Computed values

HSE gives La<sub>4</sub>Gd<sub>2</sub>O<sub>9</sub> (space group C2/m) (remark: the magnetic order is undecided) a magnetization M of 0.00 Bohr magnetons per atom. r²SCAN predicts that La<sub>3</sub>AlO<sub>6</sub> (space group Cmc2<sub>1</sub>) has a magnetization M of 0.00 Bohr magnetons per atom. r²SCAN predicts that Sc<sub>6</sub>Cu<sub>16</sub>Al<sub>7</sub> (space group Fm-3m) (remark: the magnetic order is undecided) has a magnetization M of 0.04 Bohr magnetons per atom. HSE06+D3 predicts that C<sub>12</sub>As<sub>4</sub>N<sub>12</sub>BrF<sub>31</sub> (space group P1) has a magnetization M of 0.00 Bohr magnetons per atom. r2SCAN+rVV10 gives CuTaW<sub>3</sub>Mo<sub>3</sub>S<sub>14</sub> (space group R3) a magnetization M of 0.00 Bohr magnetons per atom. HSE06+D3 predicts that Cd<sub>7</sub>Zn<sub>2</sub>(OH)Se<sub>2</sub>S<sub>6</sub>Cl (space group P2<sub>1</sub>/m) has a magnetization M of 0.00 Bohr magnetons per atom. r²SCAN gives In<sub>2</sub>TeSe (space group R3m) a magnetization M of 0.00 Bohr magnetons per atom. r²SCAN predicts that SrLaMgAsO<sub>6</sub> (space group R3) has a magnetization M of 0.00 Bohr magnetons per atom. r²SCAN gives PdSi<sub>23</sub>O<sub>48</sub> (space group C2) a magnetization M of 0.00 Bohr magnetons per atom. r²SCAN predicts that AgNi<sub>2</sub>O<sub>4</sub> (space group P2/m) (remark: the magnetic order is undecided) has a magnetization M of 0.14 Bohr magnetons per atom. r²SCAN gives RaHfN<sub>2</sub> (space group I-42d) a magnetization M of 0.00 Bohr magnetons per atom. GGA-PBEsol gives Sc<sub>2</sub>AsSe (space group R-3m) a magnetization M of 0.00 Bohr magnetons per atom. r²SCAN gives Mg<sub>2</sub>InN (space group P6<sub>3</sub>/mmc) a magnetization M of 0.00 Bohr magnetons per atom. HSEsol predicts that Pm<sub>30</sub>SnN<sub>30</sub>S (space group R-3) (remark: 4f moments left out) has a magnetization M of 0.00 Bohr magnetons per atom. r²SCAN predicts that Zr2CO (space group P4/mmm) has a magnetization M of 0.00 Bohr magnetons per atom. r²SCAN gives AcRu<sub>2</sub>Ge<sub>2</sub> (space group Pnma) a magnetization M of 0.00 Bohr magnetons per atom. r²SCAN predicts that Heusler Pd<sub>2</sub>MnSb has a magnetization M of 1.13 Bohr magnetons per atom. When Pd2MnSb (Fm-3m) is measured, the saturation moment per atom is 1.1 μB (powder). r²SCAN predicts that MnSc<sub>2</sub>Mo<sub>2</sub>O<sub>12</sub> (space group Pbcn) (remark: the magnetic order is undecided) has a magnetization M of 0.06 Bohr magnetons per atom. GGA-PBEsol predicts that Mg<sub>6</sub>Cu<sub>16</sub>Si<sub>7</sub> (space group Fm-3m) has a magnetization M of 0.00 Bohr magnetons per atom. r²SCAN predicts that Cs2ZnZrSe4 (space group Fddd) has a magnetization M of 0.00 Bohr magnetons per atom. r2SCAN+U predicts that HfTi<sub>2</sub>O<sub>6</sub> (space group Pbcn) has a magnetization M of 0.00 Bohr magnetons per atom. r2SCAN+rVV10 predicts that Ac<sub>6</sub>NiI<sub>10</sub> (space group P-1) has a magnetization M of 0.00 Bohr magnetons per atom. r2SCAN+rVV10 gives Rh<sub>2</sub>BiSb (space group P2<sub>1</sub>/m) a magnetization M of 0.00 Bohr magnetons per atom. r²SCAN predicts that Pb<sub>26</sub>TeSe<sub>27</sub> (space group I4/mmm) has a magnetization M of 0.00 Bohr magnetons per atom.